Task: estimate the r²SCAN+D4 result for Ge2Br (P-3m1).
Answer: smallest separation ΔE_min to the next band for near-edge hole states 0.00 eV, m_h* along the lightest direction 0.32 mₑ, maximum eigenvalue of the hole effective-mass tensor 3.79 mₑ, VB1–VB2 splitting at the VBM 0.00 eV and mean conduction-band effective mass parallel to the layers 0.08 mₑ

Task: estimate the r²SCAN+rVV10 result for cubic TaAu3Te4 (P-43m) (remark: without LO-TO splitting).
Answer: highest phonon wavenumber at q = 0 (without LO–TO splitting) 190 cm^-1

Task: estimate the r²SCAN+D4 result for PtHfSe2S2 (P2/m).
Answer: total magnetic moment per atom 0.00 μ_B/atom

Task: estimate the r2SCAN result for PtSO4 (C2/c).
Answer: E_form -0.96 eV per atom

Task: estimate the HSE06 result for triclinic HgAsS3 (P-1).
Answer: calculated smallest direct band-gap energy E_g,dir 2.68 eV

Task: estimate the r2SCAN result for CaRe2O8 (C2/m).
Answer: calculated smallest direct band-gap energy E_g,dir 4.69 eV

Q: What does HSE06 give for orthorhombic HgNH2Br (Pmma)?
A: The calculated E_gap is 3.26 eV.

Q: What does r2SCAN give for orthorhombic Mo2Fe3S3 (Imm2) (remark: the magnetic order is undecided)?
A: The total magnetic moment per atom is 0.05 μ_B/atom.

Q: What does r²SCAN+rVV10 give for cubic AlTcSc2 (Fm-3m)?
A: The E_form is -0.39 eV per atom.

Q: What does r2SCAN give for cubic Pd2MgLu (Fm-3m)?
A: The ρ(300 K) for 8 nm × 8 nm wire from r2SCAN is 16.0 uOhm cm.

Q: What does r2SCAN give for tetragonal CuNa2SbS4 (I-42m)?
A: The calculated E_gap is 1.01 eV.

Q: What does r2SCAN give for Sr2Au2GeSi (P-6m2)?
A: The total magnetic moment per atom is 0.00 μ_B/atom.

Q: What does r²SCANh give for BaMnZnP2 (I-4m2)?
A: The calculated E_gap is 0.87 eV.

Task: estimate the r2SCAN result for monoclinic PdCa3O4 (C2/m).
Answer: total magnetic moment per atom 0.00 μ_B/atom

Task: estimate the r²SCAN+rVV10 result for chalcopyrite zinc tin diarsenide.
Answer: atomic volume 25.0 Å3/atom
In experiments on it, the volume is 25.04 Å³/atom (diffraction).

Task: estimate the HSE06 result for orthorhombic krypton dichloride (Ibam).
Answer: calculated smallest direct band-gap energy E_g,dir 3.81 eV

Q: What does r2SCAN give for tetragonal sodium tetrathioarsenate (P-42_1c)?
A: The maximum thickness-extensional electromechanical coupling k_t² is 6.2 %, the e_33,max is 0.46 C m⁻², the max. clamped-film piezoelectric constant e31,f is 0.70 C m⁻² and the piezoelectric d coefficient for hydrostatic loading is 0.0 pC/N.

Q: What does r²SCAN+U give for trigonal Al2NiSrO6 (P-31m) (temperature: 300)?
A: The lattice thermal conductivity along the most conductive direction at 300 K (BTE, r2SCAN) is 28.90 W/m·K, the smallest principal value of the lattice thermal conductivity tensor at 300 K calculated with the r²SCAN functional is 12.64 W/m·K, the ratio of the largest to the smallest principal lattice thermal conductivity at 300 K calculated with r2SCAN is 2.3, the isotopically pure average lattice thermal conductivity at 300 K (r2SCAN, BTE) is 23.93 W/m·K, the average phonon linewidth-to-frequency ratio at 300 K from the Boltzmann transport equation with r2SCAN is 0.6 % and the phonon mean free path at 50% cumulative lattice thermal conductivity at 300 K (BTE, r2SCAN) is 30.9 nm.

Task: estimate the r²SCAN, of the electrons alone result for monoclinic lithium metaplumbate (C2/c).
Answer: optical refractive index 2.202 and birefringence magnitude 0.171

Q: What does r²SCAN+rVV10 give for rhombohedral PtMnO3 (R3c)?
A: The atomic volume is 10.9 Å3/atom.

Task: estimate the PBEsol result for NaMgBO3 (C2/c) (remark: without LO-TO splitting).
Answer: highest phonon wavenumber at q = 0 (without LO–TO splitting) 1249 cm^-1

Task: estimate the r2SCAN result for SnS (P63mc).
Answer: optical permittivity ε_opt 11.19
When SnS (Pnma) is measured, the electronic permittivity is 14 (single crystal, along c, 300 K, oscillator fit to polarised far-infrared reflectivity).

Q: What does r2SCAN give for RaAg2S2 (P-3m1)?
A: The E_form is -0.97 eV per atom.

Task: estimate the r2SCAN result for rhombohedral TlInB2O6 (R-3).
Answer: total magnetic moment per atom 0.00 μ_B/atom

Q: What does optB86b-vdW give for orthorhombic Ta3H2S6 (Cmcm)?
A: The E_form is -1.01 eV per atom.

Task: estimate the r2SCAN result for orthorhombic NbTa6Ge (Pmm2).
Answer: total magnetic moment per atom 0.00 μ_B/atom

Task: estimate the r2SCAN result for tetragonal AlCuP4 (P4_3).
Answer: density 3.13 g/cm^3, energy relative to competing phases 19 meV/atom and cohesive energy 3.84 eV per atom

Q: What does r2SCAN give for monoclinic TaBiOF6 (P2_1)?
A: The atomic volume is 15.8 Å3/atom.

Task: estimate the r2SCAN result for monoclinic ZnLiBO3 (C2/c).
Answer: total magnetic moment per atom 0.00 μ_B/atom

Q: What does r2SCAN give for La3Ru2Ge3 (Cmcm)?
A: The transport spin polarisation P_t (negative for minority spin) is 0.0 %, the smallest principal value of the plasma frequency tensor is 1.21 eV, the largest plasma energy ħω_p along any direction is 2.44 eV, the resistivity–mean free path product is 33.3 10⁻¹⁶ Ω m², the ρλ along the best axis is 22.2 10⁻¹⁶ Ω m² and the resistivity times electron mean free path along the axis where the product is largest is 59.6 10⁻¹⁶ Ω m².

Task: estimate the r2SCAN result for monoclinic WTaCsO6 (Cm).
Answer: static k value 19.8

Q: What does linear response in r²SCAN give for cubic GaMgLi2 (F-43m)?
A: The electron-phonon coupling constant λ is 0.36.